Computed values

TaNbC2 [P-6m2] was studied in PET-MAD-S 1.6 (machine-learned potential), where its K0 equals 227 GPa.
Within PBE0@PBE, a 2D slab of BiSbSe2Te (two layers, parallel, Se over Te) is found to have an electron affinity of 4.29 eV.
Within HSE06@PBE, a 2D slab of WSTe (two layers, turned 180°, S over a hollow) (remark: doubtful) is found to have an electron affinity of 2.75 eV.
Sc2TaVAl2As2 [Pm] (2 + 2 superlattice) was studied in PBE, where its N(E) within ~0.4 eV of EF equals 0.478 states/eV per atom.
Sc2AlBP4 [Pm] was studied in PBE, where its mean interatomic distance between scandium and its 4 nearest neighbouring atoms equals 2.621 Å.
Within PBE+D4, Au2AgIn [Pmm2] is found to have a mean atomic volume of 18.3 A^3/atom.
Within r2SCAN, Ru2Cu [P-3m1] (remark: doubtful: it includes the strain energy of another functional's geometry) is found to have an E_f of 0.21 eV per atom.
Within optB88-vdW, Ga2CO [R3m] is found to have a computed energy gap of 0.00 eV.
Within r2SCAN, CuPt-ordered Ga2PAs (remark: doubtful: it includes the strain energy of another functional's geometry) is found to have an E_f of -0.48 eV per atom.
As measured, EuTl2 (P63/mmc) has a volume of 29.14 Å³/atom (diffraction). Within PET-OMat-S (machine-learned potential), EuTl2 [P63/mmc] is found to have a mean atomic volume of 31.1 A^3/atom.
FeW [Pm-3m] (1 + 1 superlattice) was studied in RPBE (remark: doubtful: it includes the strain energy of another functional's geometry), where its E_f equals 0.22 eV per atom.
Within MACE-MPA-0+D3(BJ) (machine-learned potential), MoSeTe [P-6m2] is found to have a Hill shear modulus of 26.38 GPa, an isotropic Young's modulus in the Voigt–Reuss–Hill (VRH) scheme of 66.94 GPa, an elastic tensor component C11 of 134.0 GPa, an elastic tensor component C12 of 33.78 GPa, an elastic tensor component C13 of 19.25 GPa and an elastic tensor component C33 of 59.70 GPa.
Within PBE, Ba2ZrTiO6 [P4/mmm] (1 + 1 superlattice) (remark: doubtful) is found to have a direction-averaged hole mass mh (harmonic mean) of 1.274 mₑ.
Within LDA, ZrCl4 [P2/c] (remark: doubtful) is found to have a CBM effective mass of 2.24 mₑ.
Ta3Ti3BSi2 [P31m] (2 + 2 superlattice) was studied in PBE, where its mean atomic volume equals 15.1 A^3/atom.
Within PBE, BaP2 [P6/mmm] is found to have a N(E) within ~0.4 eV of EF of 0.449 states/eV per atom.